We ran r²SCAN+rVV10 on kalicinite (KHCO3) and found that its calculated smallest direct gap is 5.86 eV.
We ran r²SCAN+U on MgNiF5 [P21/c, no. 14] and found that its calculated smallest direct gap is 1.69 eV.
When BaCrF6 [C2/m, no. 12] is calculated with GW (G0W0 from r²SCAN), the calculated smallest direct gap is 3.44 eV, the calculated SOC-corrected band gap is 3.43 eV, the magnitude of the valence-band-edge exchange splitting is 2.05 eV, the magnitude of the conduction-band-edge exchange splitting is 1.36 eV, the QP renormalization factor Z_VBM is 0.71 and the quasiparticle weight at the conduction band minimum is 0.71.
When Li2MnSiO4 [Pc, no. 7] is calculated with HSE06, the calculated smallest direct gap is 4.87 eV.
We ran r²SCAN+U on RbLiUBr5 [C2/c, no. 15] and found that its calculated smallest direct gap is 2.42 eV and its calculated SOC-corrected band gap is 2.13 eV.
When C26H30N2NiO4P2S4 [P-1, no. 2] is calculated with r²SCAN+rVV10, the calculated smallest direct gap is 2.43 eV.
Measurements on SbF3 (Ama2) find an optical gap of 4.3 eV (UV-vis-NIR absorption edge). We ran HSE06 on SbF3 [C2/m, no. 12] and found that its calculated smallest direct gap is 6.04 eV, its calculated SOC-corrected band gap is 5.37 eV and its calculated lowest direct energy gap with spin–orbit effects is 6.00 eV.
When TlMnVF6 [C2] is calculated with HSE06, the calculated smallest direct gap is 3.50 eV and the calculated SOC-corrected band gap is 3.49 eV.
We ran HSE06 on SrPdO3 [P63mc] and found that its calculated smallest direct gap is 3.54 eV and its calculated SOC-corrected band gap is 3.27 eV.
When C6H7NO2 [P-1] is calculated with HSE06, the calculated smallest direct gap is 5.25 eV and the calculated SOC-corrected band gap is 5.04 eV.
We ran HSE06 on ZnCoAl4O8 [F-43m] and found that its calculated smallest direct gap is 5.06 eV.
We ran HSE06 on CeNpN2Te [I4mm] and found that its calculated smallest direct gap is 1.32 eV.